Computed values

r²SCAN+D3(BJ) gives monoclinic VBr3 (space group C2/m) (FM) a maximum atom-resolved spin moment of 1.907 μB.
mTASK predicts that monoclinic Mo2MnMgO8 (space group P2) has a maximum atom-resolved spin moment of 4.611 μB.
HSEsol gives MnSbS2Br (space group C2/m) (-1% biaxial strain in the (001) plane) a maximum atom-resolved spin moment of 4.534 μB.
HSE06 gives orthorhombic VLuPO (space group Pmma) a maximum atom-resolved spin moment of 2.149 μB.
HSE06 predicts that orthorhombic CoZnO2 (space group Pmmm) has a maximum atom-resolved spin moment of 2.641 μB.
PBEsol predicts that tetragonal AuMnSc2C (space group P4/mmm) (remark: not the ground state; doubtful) has a maximum atom-resolved spin moment of 1.350 μB, a MAE (positive for easy axis) of -0.114 meV per atom and a Ku of -1.214 MJ/m³.
HSE06 predicts that CsK2RhO2 (space group I4/mmm) has a maximum atom-resolved spin moment of 1.464 μB.
PBEsol+SOC gives NdSb2O4Cl (space group P4/mmm) a maximum atom-resolved spin moment of 2.744 μB and a maximum on-site orbital magnetic moment (absolute value) of 1.859 μB.
PBEsol gives tetragonal AmOCl (space group P4/nmm) (+2.25% uniaxial strain parallel to [110]) a maximum atom-resolved spin moment of 5.345 μB, a strain energy of 2.181 meV per atom and a σ_uniaxial (tensile > 0) of 2.169 GPa.
r²SCAN0 gives alpha-O (space group C2/m) ((100) plane strained biaxially by -4.5%, remaining dimensions unchanged) a maximum atom-resolved spin moment of 0.851 μB.
B3PW91 predicts that alpha-MoNiO4 (space group C2/m) (+2.4% (100) biaxial strain) has a maximum atom-resolved spin moment of 1.710 μB. As measured, unstrained MoNiO4 (C2/m) has an ordered moment of 1.45 μB (for Ni, 1.5 K, neutron powder diffraction).
SCAN+rVV10 gives monoclinic ordered SrCuCrTe0.5S2.5 (space group Pm) a maximum atom-resolved spin moment of 3.055 μB.